Simulation summary

Calculations on molybdenum substituting for phosphorus (MoP) (site 2 of 2) in monoclinic CaP$_2$N$_4$ (Cc, No. 9) (site fraction 1/8) with r²SCAN (remark: doubtful: two programs disagree under PBEsol) yield a maximum spin magnetic moment on a single atom of 0.467 Bohr magnetons.
Calculations on a neutral Zn-on-Rh antisite in La2Rh3Zn (R-3m) (24-atom cell, from the pure elements) with optPBE-vdW yield a formation enthalpy of 0.7 eV.
Calculations on bismuth substituting for platinum (BiPt) (site 1 of 2) in Ni3Ti-type TiPt$_3$ (site fraction 1/24) with GGA-PBEsol yield a ΔE$_{sub}$ of 3.0 eV.
With r²SCAN, we obtain for triclinic Ta$_8$PdPt (P$\bar{1}$, No. 2) a cell volume per atom of 17 A^3/atom.
Calculations on a neutral chromium vacancy (VCr) in orthorhombic CoCrFeO$_4$ (Imma, No. 74) (calculated in a cell of 28 atoms) with r²SCAN (remark: not the ground state) yield a mean outward NN displacement Δr around the defect of 0.199 Å and a max. displacement of host atoms of 0.274 Å.
Calculations on In substituting for Tl in TlHCl2 (P21/m) (1 in 8) with rVV10 yield a ΔE$_{sub}$ of 0.3 eV.
Calculations on monoclinic Mg$_4$Zr$_4$Pd$_3$Pt$_5$ (Cm, No. 8) with SevenNet-l3i5 (machine-learned potential) yield a bulk modulus B of 126 GPa.
Calculations on the NaCl-type RaO (110) surface (22.1 Å thick film) with GGA-PBEsol yield a theoretical minimum vertical band gap of 1.470 eV.
Calculations on lead substituting for gallium (PbGa) in tetragonal Zn$_3$GaO$_4$ (I$\bar{4}$2m, No. 121) (site fraction 1/4) with GGA-PBEsol yield a density of electronic states g(E) within roughly 0.4 eV on either side of the Fermi level of 0.091 states/eV per atom.
Calculations on TiV5 (C2/m) with r²SCAN yield a density of electronic states g(E) within roughly 0.4 eV on either side of the Fermi level of 1.587 states/eV per atom.
With vdW-DF-cx, we obtain for the orthorhombic BaMgY$_2$O$_5$ (100) surface (Immm, No. 71) (5.6 Å thick film) an IP of 3.6 eV.
Calculations on B substituting for C (site 1 of 3) in TiHfCN (P4mm) (1 in 12) with r²SCAN yield a density of electronic states g(E) within roughly 0.4 eV on either side of the Fermi level of 0.277 states/eV per atom.
Calculations on antimony substituting for iridium (SbIr) in hexagonal IrAl$_3$ (P6$_3$/mmc, No. 194) (Sb doping level: 12.5%) with EV93 yield a density of electronic states g(E) within roughly 0.4 eV on either side of the Fermi level of 0.271 states/eV per atom.
With mBEEF, we obtain for tetragonal CaIr$_2$Ge$_2$ (I4/mmm, No. 139) a density of electronic states g(E) within roughly 0.4 eV on either side of the Fermi level of 0.281 states/eV per atom.
With HLE16, we obtain for the monoclinic BaCuBiTe$_3$ (010) surface (P2$_1$/m, No. 11) (4.4 Å thick film) a theoretical minimum vertical band gap of 1.870 eV.
Calculations on a neutral magnesium vacancy (VMg) (site 2 of 2) in tetragonal Mg$_2$CdZnO$_4$ (P4/mmm, No. 123) (calculated in a cell of 32 atoms) with r²SCAN (remark: doubtful: the moment doesn't fit the electron count, so bands are partly filled on this k-mesh) yield a M$_{tot}$ per cell of 1 Bohr magnetons and a maximum spin magnetic moment on a single atom of 0.099 Bohr magnetons.
With GGA-PBEsol, we obtain for Ti3MnRh2 (P4/mmm) a density of electronic states g(E) within roughly 0.4 eV on either side of the Fermi level of 0.783 states/eV per atom.
Calculations on a neutral gold vacancy (VAu) (site 4 of 4) in tetragonal Au$_9$AgIn$_2$ (P4/mmm, No. 123) (24-atom simulation cell, with respect to the elemental phases) with HSE (remark: doubtful: it includes the strain energy of another functional's geometry) yield a formation enthalpy of 0.5 eV.
Calculations on orthorhombic Zr$_5$FePt$_2$ (Pbam, No. 55) with r²SCAN+rVV10 yield an enthalpy of formation of -0.6 eV per atom.
With HSE, we obtain for InCrO3 (R-3) a theoretical maximum bandgap in the neighbourhood of the Fermi energy of 3.502 eV, a theoretical occupied-unoccupied gap of 3.502 eV and a maximum spin magnetic moment on a single atom of 2.886 Bohr magnetons. Experiment gives InCrO3 (Pnma) an ordered moment of 2.5 μB (for Cr, 1.5 K, neutron powder diffraction).
With GGA-PBEsol, we obtain for monoclinic CsAlTe$_3$ (P2$_1$/c, No. 14) a theoretical maximum bandgap in the neighbourhood of the Fermi energy of 1.213 eV and a theoretical occupied-unoccupied gap of 1.213 eV.
Calculations on strontium substituting for potassium (SrK) (9-fold site) in trigonal KInBr$_3$ (P$\bar{3}$, No. 147) (site fraction 1/8) with r²SCAN yield a M$_{tot}$ per cell of 1 Bohr magnetons and a maximum spin magnetic moment on a single atom of 0.210 Bohr magnetons.
With GGA-PBEsol, we obtain for the tetragonal Cs$_4$RhO$_4$ (100) surface (I4/m, No. 87) (12.9 Å thick film) (remark: not the ground state) a maximum spin magnetic moment on a single atom of 1.360 Bohr magnetons.
Calculations on a neutral Mo vacancy (next to 1 S and 5 Se) in a sheet of Mo3S2Se4 (27-atom cell) with HISS yield a theoretical maximum bandgap in the neighbourhood of the Fermi energy of 0.696 eV and a theoretical occupied-unoccupied gap of 0.696 eV.